Simulation summary

Q: What does MACE-MPA-0 (machine-learned potential) give for MgMnSSe (R3m) (remark: not the ground state)?
A: The formation energy is -0.88 eV per atom.

Q: What does DFT-PBEsol give for L11 CoPt (R-3m, No. 166)?
A: The density of states within about 0.2 eV of the Fermi level is 1.002 states/eV per atom, the mean Fermi velocity is 4.116 10⁵ m/s, the spin polarisation near the Fermi level is -64.30 % and the largest spin moment on one atom is 1.929 μB.
When CoPt (P4/mmm) is measured, the ordered moment is 1.7 μB (powder, for Co, neutron diffraction).

Task: estimate the DFT (LDA) result for NaCl-type CaSe.
Answer: calculated band gap 1.75 eV
In the lab, it shows a band gap of 3.85 eV (NaCl type, single crystal, 2 K, indirect, X conduction band to Gamma valence band).

Task: estimate the PW91 result for a two-dimensional crystal of PbBi2Se4 (in-plane uniaxial ε = +3%, ⊥ shortest lattice translation, other dimensions kept constant).
Answer: hole mass (harmonic mean over directions) 0.758 m_e

Q: What does rev-vdW-DF2 give for Ir2PdNiSi4 (Pm) (+1.5% shear strain between [100] and [010])?
A: The calculated band gap is 0.00 eV.

Task: estimate the PBE0@PBE result for In3GaTeSe3 (Pm) (-1.5% biaxial strain in the (001) plane).
Answer: calculated smallest direct gap 1.852 eV

Q: What does DFT-r2SCAN give for Cd4SeTe3 (Pmm2) (-3% biaxial strain in the (100) plane)?
A: The lattice constant a is 4.707 Å, the lattice constant b is 8.865 Å, the lattice constant c is 6.238 Å, the density is 5.814 g/cm³, the mean distance to the nearest neighbour is 2.724 Å and the shortest distance from Te to its first shell of neighbours is 2.786 Å.

Q: What does DFT-PBE give for CdGeAs2 (Pmn21, No. 31)?
A: The density is 5.211 g/cm³ and the mean distance to the nearest neighbour is 2.487 Å.
In the lab, CdGeAs2 (I-42d) shows a density of 5.61 g/cm³ (298 K, pycnometry).

Q: What does PBEsol+D3(BJ) give for RbBr (Pm-3m, No. 221) (biaxial ε_∥ = -1%, (001) plane)?
A: The calculated band gap is 4.31 eV.
In experiments on unstrained RbBr (rocksalt, Fm-3m), the band gap is 7.4 eV.

Q: What does rev-vdW-DF2 give for Sb2Te3 (R-3m)?
A: The volume is 33.9 Å³ per atom.
As measured, it has a volume of 31.97 Å³/atom (302 K, diffraction).

Q: What does DFT-r2SCAN give for Ti3Mo2Cu5 (P3m1, No. 156) (pressurized to 10 GPa)?
A: The change in volume is -5.728 %.

Q: What does vdW-DF give for FeSi (P63/mmc, No. 194) (wurtzite-type initial configuration) (remark: doubtful)?
A: The energy relative to the P213 structure is 573.0 meV/atom.